Simulation summary

formula; space group; system; measured; method; remark; result
Pb2AlTaO6; #123; -; -; HSE06@PBE; -; theoretical smallest direct gap 2.903 eV
SrTiO3; #221; with the lattice vectors of SrFeO3; "unstrained SrTiO3 (Pm-3m): shear modulus = 116.8 GPa, Young's modulus = 267 GPa, C12 = 102.5 GPa (single crystal, 293 K, ultrasonic), C44 = 121.5 GPa (single crystal, 300 K); unstrained SrTiO3 (cubic perovskite, Pm-3m): C11 = 316 GPa"; r²SCAN; -; "Voigt–Reuss–Hill shear modulus 144.7 GPa; E_Hill 363.3 GPa; elastic modulus C11 465.3 GPa; elastic modulus C12 139.4 GPa; elastic modulus C44 133.6 GPa"
SrH2; Pnma; on the lattice of BaH2; SrH2 (P63/mmc): bulk modulus = 42.4 GPa (extrapolated to zero pressure from above about 7 GPa, at room temperature, by x-ray diffraction under compression, on a powder); PBEsol; -; incompressibility 15 GPa
CdBr2; -; two-dimensional (2D) nanosheet, with the lattice vectors of CdCl2; -; HSE06@PBE; -; ionisation energy 7.8 eV
TaSi3C2Ge2; #156; under an applied pressure of 6 GPa; -; GFN1-xTB (tight binding); -; mean atomic volume 14 Å³/atom
2H-WSSe; #186; (0001) plane strained biaxially by -2%; WSSe (Janus 2H-type monolayer, P3m1): highest zone-centre phonon = 423 cm⁻¹ (monolayer, 10 K, Raman); PBE+D3(BJ); without LO-TO splitting; top zone-centre optical mode 424 1/cm
Ti4C3N; #166; -; -; SCAN; -; electronic density of states near the Fermi level (within about 0.2 eV) 0.192 states/eV per atom
PtNi3Ge4; #146; with the lattice vectors of PtNi3Si4; -; PBEsol; -; electronic density of states near the Fermi level (within about 0.2 eV) 0.346 states/eV per atom